First-principles data

WMo3N4 (tungsten molybdenum nitride) (space group P-6m2, no. 187) / r2SCAN+rVV10 / density of states within about 0.2 eV of the Fermi energy 0.323 states/eV per atom
MgGeN2 (magnesium germanium nitride) (space group P3m1, no. 156) / HSE06 / calculated minimum direct energy gap 1.236 eV [experiment: MgGeN2 (Pna21): band gap = 4.28 eV (film, optical transmittance)]
wurtzite SiGe (space group P63mc, no. 186), under biaxial strain of +1.6% in the (10-10) plane / PBEsol (remark: without LO-TO splitting) / highest Γ-point phonon frequency 401 1/cm [experiment: Si0.5Ge0.5 (diamond-type random alloy, Fd-3m): highest zone-centre phonon = 490 cm⁻¹ (film, 300 K, Raman scattering)]
perovskite-type YRh3B (space group Pm-3m) / PET-OMat-S (machine-learned potential) / G_Hill 93.54 GPa / E_Hill 239.2 GPa / C11 337.4 GPa / C12 101.6 GPa / C44 80.08 GPa / Poisson's ratio (Hill) 0.279
GeSiN2O (space group Cm), -1% biaxial strain in the (001) plane / PBE / lowest optical phonon frequency at Γ (imaginary shown as negative) 208.5 1/cm
HfZr3Se8 (hafnium zirconium selenide) (space group P-43m, no. 215) / PET-OMAD-S (machine-learned potential) / volume 23 Å³ per atom
PbZrO3 (lead zirconate) (space group Amm2, no. 38), uniaxial [100] strain of -2.4% / PBE / longest Pb bond length in the first coordination shell 2.641 Å / average transverse strain 0.821 %
Zr4SiC (space group Imma, no. 74), under biaxial strain of +0.8% in the (001) plane / PBE / density of states within about 0.4 eV of the Fermi energy 0.641 states/eV per atom
V-Mn-Sn compound V3Mn3Sn2 (space group Pm, no. 6), at 7.5 GPa / LDA (remark: doubtful) / density of states within about 0.2 eV of the Fermi energy 0.800 states/eV per atom / spin polarization around the Fermi energy 4.39 % / maximum local spin moment 1.723 μB
GaS (gallium(II) sulfide), nanosheet / MS2 (remark: without LO-TO splitting) / highest Γ-point phonon frequency 373 1/cm
YInN2 (yttrium indium nitride) (space group P-3m1, no. 164) / r2SCAN / lowest optical phonon frequency at Γ (imaginary shown as negative) 63.79 1/cm
Mg2Zn3Se5 (magnesium zinc selenide) (space group R3m, no. 160) / MACE-MPA-0 (machine-learned potential) / C44 17.74 GPa / Poisson's ratio (Hill) 0.318 / isotropic aggregate VP 4.359 km/s / transverse sound velocity vt of the polycrystalline aggregate 2.250 km/s / Debye characteristic temperature from elastic data 256.0 K
L12 Pt3Fe (space group Pm-3m, no. 221) / PBEsol (remark: not the ground state) / Debye characteristic temperature from elastic data 317.8 K
Sr2ZrSnO6 (strontium zirconium tin oxide) (space group I4/m, no. 87) / HSE06@PBE / calculated bandgap energy 6.1 eV
CrVO3F2 (space group Cmcm) / PBE+U / lattice constant a 3.113 Å / unit-cell edge length b 11.93 Å / c-axis lattice parameter 11.11 Å
SiGe3O8 (space group Immm) / PBE / calculated minimum direct energy gap 1.908 eV
Sn2SSe3 (space group P3m1, no. 156) / PET-OMAD-S (machine-learned potential) (remark: doubtful: it includes the strain energy of another functional's geometry) / enthalpy of formation -0.4 eV atom⁻¹
SrMnO3 (strontium manganite) (space group I4/mcm, no. 140) / PBE / net spin moment 0.0 μB per atom
NbWMo2S8 (niobium tungsten molybdenum sulfide) (space group Imm2, no. 44) / PBE+D3(BJ) / enthalpy of formation -1.0 eV atom⁻¹
MgLa2O4 (space group I4/mmm), +0.75% shear strain between [110] and [001] / LDA (remark: doubtful) / hole conductivity effective mass (directional harmonic mean) 1.789 m0
NaCdSb (sodium cadmium antimonide) (space group Pnma, no. 62), under biaxial strain of +2.4% in the (100) plane / SevenNet-0 (machine-learned potential) / strain energy Es 4.357 meV/atom / average in-plane stress (tensile positive) 1.056 GPa
YAg2AlH8 (yttrium silver aluminum hydride) (space group I-4, no. 82) / LDA / electron band mass 0.32 m0
Ga2SbAsSe3Te3, nanosheet / HSE06@PBE / calculated bandgap energy 0.7 eV
δ′-Ti2N (space group I41/amd), +2% biaxial strain in the (001) plane / GFN1-xTB (tight binding) / strain energy Es 5.704 meV/atom / average in-plane stress (tensile positive) 3.537 GPa
Nb2O5 (niobium pentoxide) (space group Pmm2, no. 25), under biaxial strain of +4.5% in the (001) plane / GLLB-SC / calculated minimum direct energy gap 3.606 eV [experiment: unstrained Nb2O5 (orthorhombic, Pbam): band gap = 3.5 eV]
Ag-Hg compound Ag3Hg (space group Pm-3m, no. 221) / PBEsol / volume 18 Å³ per atom
La2ScYO6 (lanthanum scandium yttrium oxide) (space group P4/mmm, no. 123) / LDA / calculated bandgap energy 1.9 eV
HfSnO4 (hafnium tin oxide) (space group I41md, no. 109), at 15 GPa / PBE / hole conductivity effective mass (directional harmonic mean) 1.828 m0
SiPN3 (space group Amm2, no. 38) / PBE / theoretical density 3.037 g/cm^3 / average nearest-neighbour interatomic distance 1.673 Å / lattice constant a 2.736 Å / unit-cell edge length b 5.118 Å / c-axis lattice parameter 7.892 Å / ⟨dNN⟩ (Si site, 5-fold coordination) 1.828 Å
Y2GaCd2As (yttrium gallium cadmium arsenide) (space group Amm2, no. 38) / PBE / enthalpy of formation -0.6 eV atom⁻¹
TaNb3As2P2 (space group Pmm2) / PET-OMat-S (machine-learned potential) / enthalpy of formation -0.8 eV atom⁻¹
InOBr (indium oxybromide) (space group Pmmn, no. 59), uniaxial [010] strain of +4.5% / PBE+D2 / volume 22 Å³ per atom